First-principles data

Zr3Au [P4/mmm] by EAM (force field) (remark: doubtful: it relaxed to a cell whose proportions differ from the given one's by over 8%) -> volume 22.5 A^3/atom; vs measured: Zr3Au (Pm-3n): volume 20.64 Å³/atom (diffraction)
ZrPtSSe3 [Cm] by HSE06+D3 -> volume 23.4 A^3/atom